DFT results

| Crystal | Space group | System | Method | Remark | Result | expt. |
|---|---|---|---|---|---|---|
| Al₅NiHf | P4/mmm, no. 123 | Sc-for-Hf substitution, 1/4 substitution | HISS | - | mean density of states in a window of roughly ±0.4 eV centred on EF 0.263 states/eV per atom | - |
| BaZn2Sb2 | P-3m1 | - | r2SCAN+SOC | - | theoretical energy band gap 0.00 eV | - |
| PbO | P212121 | (100) surface, 7.9 Å film | HSE | - | theoretical direct gap Eg,dir 2.581 eV | bulk PbO (P4/nmm): smallest direct gap 2.84 eV (300 K, optical absorption) |
| IrSbAs | - | (001) slab, slab thickness of about 9 Å, indexed in the ordered cell, As atoms nearest the surface replaced with P | vdW-DF-cx | - | theoretical energy band gap 0.00 eV | - |
| Ru₄Zr₅Sc | P4/mmm, no. 123 | - | GGA-PBEsol | - | minimum optical phonon frequency ω_min at the Γ point (imaginary modes negative) 46.69 1/cm | - |
| Cd₇S₃SeTe₃ | R3m, no. 160 | neutral vacancy on the Cd sublattice (site 7 of 7), 42 atoms per supercell | r²SCAN | doubtful: the moment doesn't fit the electron count, so bands are partly filled on this k-mesh | theoretical largest gap near EF 0.819 eV; theoretical HOMO-LUMO gap 0.000 eV | - |
| TaSn2 | P6422 | (0001) surface, 14.8 Å film | GGA-PBEsol | - | theoretical energy band gap 0.00 eV | - |
| Mo4GaGeC2 | P-6m2 | Sb substituting for Ge, 1 in 4 | HSEsol | - | mean density of states in a window of roughly ±0.4 eV centred on EF 0.453 states/eV per atom | - |
| BaCa2LaNi | P4/mmm | neutral Ba vacancy, 30-atom cell | BLYP | - | mean density of states in a window of roughly ±0.4 eV centred on EF 1.018 states/eV per atom | - |
| ReSrO₃ | C2/m, no. 12 | - | GGA-PBEsol | - | minimum optical phonon frequency ω_min at the Γ point (imaginary modes negative) 86.83 1/cm | - |
| CoVTa | Ima2, no. 46 | - | MACE-MPA-0 (machine-learned potential) | - | atomic volume 14.2 Å^3/atom | - |
| In₄Ag₁₅Sb | P4/mmm, no. 123 | neutral vacancy on the Ag sublattice (site 4 of 6), relative to the pure elements, supercell of 40 atoms | GGA-PBEsol | - | formation energy 0.78 eV | - |
| Cs2TaCl6 | P-3m1 | - | MS2 | - | mean density of states in a window of roughly ±0.4 eV centred on EF 0.825 states/eV per atom | - |
| Pd2AgZn6 | P-62m | (10-10) surface, 12.8 Å film | r²SCAN | - | mean density of states in a window of roughly ±0.2 eV centred on EF 0.304 states/eV per atom | - |
| IrMgP | Pnma, no. 62 | - | r2SCAN+SOC | - | mean density of states in a window of roughly ±0.4 eV centred on EF 0.297 states/eV per atom | - |
| In₃MgSr | I-4m2, no. 119 | - | r2SCAN+SOC | - | mean density of states in a window of roughly ±0.4 eV centred on EF 0.246 states/eV per atom | - |
| MnCsF₄ | P4/n, no. 85 | - | HSE | - | theoretical largest gap near EF 4.061 eV; theoretical HOMO-LUMO gap 4.061 eV; maximum spin magnetic moment on a single atom 3.455 μB | ordered moment 4 μB (for Mn, 2.2 K, neutron powder diffraction) |
| Mo3RuCo2Si3 | P3m1 | - | MACE-MPA-0 (machine-learned potential) | - | minimum optical phonon frequency ω_min at the Γ point (imaginary modes negative) 49.23 1/cm | - |
| Zr₃Sc₂C₄ | C2/m, no. 12 | (110)-oriented surface, 12.5 Å thick film | vdW-DF3-opt2 | - | mean density of states in a window of roughly ±0.2 eV centred on EF 0.462 states/eV per atom | - |
| BaRh2Zn | R-3m | (11-20) surface, 8.8 Å film | r²SCAN | - | mean density of states in a window of roughly ±0.2 eV centred on EF 0.899 states/eV per atom | - |
| BaBiO₃ (barium bismuthate) | R3, no. 146 | Ge-for-Bi substitution (site 2 of 2), 1/8 substitution | DD-r2SCANH | doubtful | theoretical largest gap near EF 1.857 eV | - |
| ordered In₀.₄Al₀.₆P | R3m, no. 160 | (11-20)-oriented surface, 8.0 Å thick film | r²SCAN | - | theoretical direct gap Eg,dir 1.902 eV | - |
| RuBa₂N₂ | I4/mmm, no. 139 | neutral vacancy on the N sublattice, 25 atoms per supercell | HSE | - | theoretical HOMO-LUMO gap 0.101 eV; total spin magnetic moment of the cell 3 μB; maximum spin magnetic moment on a single atom 0.985 μB | - |
| W₂V₂BC₃ | Cm, no. 8 | - | PET-OMAD-S (machine-learned potential) | - | bulk modulus K 322 GPa | - |
| MoSc₃N₄ | P2/c, no. 13 | - | r²SCAN | - | atomic volume 10.8 Å^3/atom | - |
| post-perovskite MgGeO3 | Cmcm | Pb substituting for Mg, 1 in 6 | HSE | doubtful: it includes the strain energy of another functional's geometry | substitutional energy 5.92 eV | - |
| Ag2AuNTe4 | P-421m | - | HSE | - | heat of formation 0.36 eV/atom | - |
| ordered Ca₂Ir₂GaSi₀.₅Ge₀.₅ | I4mm, no. 107 | - | MACE-MPA-0 (machine-learned potential) | - | polycrystalline transverse sound velocity 2.177 km s⁻¹; Debye characteristic temperature from elastic data 261.9 K | - |
| ZrLi₂Na₂SO₃ | Cm, no. 8 | - | MACE-MPA-0+D3(BJ) (machine-learned potential) | - | bulk modulus K 56 GPa | - |
| Al₃V₂ | P4₁32, no. 213 | (001)-oriented surface, 10.0 Å thick film | WC | - | workfunction 3.98 eV | - |
| beta-zirconium monosilicide | - | (100)-oriented surface, 7.5 Å thick film | r²SCAN | - | mean density of states in a window of roughly ±0.2 eV centred on EF 0.680 states/eV per atom | - |
| Ir4Cu3Pd | C222 | - | r²SCAN | - | bulk modulus K 268 GPa | - |